Computed values

- CsGaSe2 in C2/c: DFT (r2SCAN) lattice parameter a 7.758 Å, cell length b 12.70 Å, lattice parameter c 6.197 Å; vs lab value: a = 7.651, b = 12.552, c = 6.17 Å (295 K, powder X-ray diffraction, on the paper's own axes)
- In3Ga2As2Sb3 in C2: r2SCAN50 (remark: doubtful) calculated max. energy gap near E_F 2.314 eV, calculated energy gap between occupied and unoccupied states 2.314 eV
- InAlGa2P3Sb in Pm: MACE-MPA-0+D3(BJ) (machine-learned potential) Hill shear modulus 31.93 GPa, E_VRH 83.87 GPa, largest normal-mode wavenumber at the simulation cell's Brillouin-zone center 392.4 cm⁻¹, enthalpy of mixing ΔH_mix from the Pm end members InGa3P3Sb and InAl3P3Sb -7.713 meV/atom, Poisson's ratio (Voigt–Reuss–Hill average) 0.313, Vickers hardness (empirical model) 4.821 GPa
- 3R-copper gallium oxide, (10-10) surface plane, 5.1 Å film: hybrid DFT (HSE06) EA 5.12 eV
- Hf3RhCo2 in P4/mmm, (101) surface plane, 11.9 Å film: DFT (PBEsol) density of states N(E) averaged over approximately E_F ± 0.2 eV 0.873 states/eV per atom, spin polarization P close to the Fermi level 3.95 %, highest spin moment of any atom 0.804 Bohr magnetons
- Mg4Zr3TiO12 in P-1: DFT (PBEsol) average electronic part of the relative permittivity 4.966, long-wavelength refractive index n_∞ averaged over polarisation directions 2.228
- La5Co2Ge in Fmmm, neutral Ge-on-Co antisite defect (Ge_Co), 32-atom cell, from the pure elements: hybrid DFT (HSE06) (remark: doubtful: it includes the strain energy of another functional's geometry) E_f -3.19 eV
- HfCoGe in Pnma: DFT (r2SCAN) cell volume per atom 14.9 Å3/atom
- MgRuRhSi in F-43m: hybrid DFT (HSE06) calculated energy gap 0.00 eV
- nickel diselenide in P-3m1: r2SCAN+D3(BJ) lattice parameter a 3.541 Å, lattice parameter c 4.954 Å, ρ 6.689 g/cm^3, average distance from each atom to its closest neighbor 2.380 Å, average interlayer distance d 4.954 Å; vs lab value: NiSe2 (pyrite, Pa-3): density = 6.72 g/cm³ (powder, 298 K, pycnometry)
- Rh2Co in P-3m1: DFT (PBEsol) net magnetic moment μ 0.60 μ_B/atom
- SnGe2SiO8 in P2/m: MACE-MPA-0+D3(BJ) (machine-learned potential) Hill shear modulus 127.6 GPa, E_VRH 321.4 GPa, largest normal-mode wavenumber at the simulation cell's Brillouin-zone center 827.6 cm⁻¹, Poisson's ratio (Voigt–Reuss–Hill average) 0.260, longitudinal sound speed in the polycrystalline material 8.149 km/s, transverse sound velocity v_t of the polycrystalline aggregate 4.644 km/s
- Ti5Ru6Al in Immm: optB88-vdW density of states N(E) averaged over approximately E_F ± 0.4 eV 0.330 states/eV per atom
- Sc4Pt3Ga in R-3m, (11-20) surface plane, 4.6 Å film: DFT (r2SCAN) workfunction 3.61 eV
- NiAu3 in P4/mmm: DFT (r2SCAN) density of states N(E) averaged over approximately E_F ± 0.4 eV 0.853 states/eV per atom
- 3R β-CuCNS, substitutional Te on the N site (Te_N), 1 in 13: DFT (r2SCAN) total spin moment per cell 1 Bohr magnetons, highest spin moment of any atom 0.385 Bohr magnetons
- Cu2MoSe4 in I-42m: rVV10 cell volume per atom 23.9 Å3/atom
- Al4PAs2Sb in I-42m: hybrid DFT (HSE06) calculated max. energy gap near E_F 1.822 eV, calculated energy gap between occupied and unoccupied states 1.822 eV
- Ag3PO4 in R3c: DFT (r2SCAN) calculated max. energy gap near E_F 0.944 eV, calculated energy gap between occupied and unoccupied states 0.944 eV
- K3Na3Bi2 in P3m1: DFT (PBEsol) lowest zone-centre optic mode frequency (negative when imaginary) 30.31 cm⁻¹
- SrNiAl2 in R3m, (11-20) surface plane, 6.3 Å film: vdW-DF3-opt1 (remark: doubtful: it includes the strain energy of another functional's geometry) surface energy per unit area 1.12 J/m^2
- V2AgO6 in P-1, (110) surface plane, 9.9 Å film: DFT (r2SCAN) E_vac − E_VBM 7.01 eV
- MgZr3Pt2PdAl2 in Amm2, (110) surface plane, 5.2 Å film: DFT (r2SCAN) surface energy per unit area 1.86 J/m^2
- Si4GeSn3 in Pmm2, neutral Si vacancy (V_Si) (site 3 of 3), 32-atom cell: vdW-DF3-opt1 density of states N(E) averaged over approximately E_F ± 0.4 eV 0.263 states/eV per atom
- Nb3Mo3PtAl in R3, neutral Pt-on-Nb antisite defect (Pt_Nb), 32-atom cell: DFT (r2SCAN) avg. 1NN radial relaxation around the defect (+ outward, − inward) -0.006 Å, maximum host-atom displacement 0.121 Å
- Cd4AsSe2I in I-42m, (100) surface plane, 9.3 Å film: DFT (LDA) E_vac − E_VBM 5.32 eV
- Rh4InSe8 in F-43m, (001) surface plane, 5.3 Å film: DFT (r2SCAN) density of states N(E) averaged over approximately E_F ± 0.2 eV 0.644 states/eV per atom
- Mo3Ni in Pm-3n: PET-OMat-S (machine-learned potential) cell volume per atom 14.5 Å3/atom
- CaPd2Sn in Pna2_1, (100) surface plane, 7.5 Å film: DFT (PBEsol) surface energy per unit area 1.05 J/m^2
- TiWP2 in P-3m1, substitutional Mo on the W site (Mo_W), 1 in 9: hybrid DFT (HSE06) density of states N(E) averaged over approximately E_F ± 0.4 eV 0.331 states/eV per atom
- CaZnPH in P6_3mc, (11-20) surface plane, 6.0 Å film: HISS calculated minimum vertical band gap 2.418 eV
- Y2PtTe in R-3m, (10-10) surface plane, 10.6 Å film: HISS calculated energy gap 0.00 eV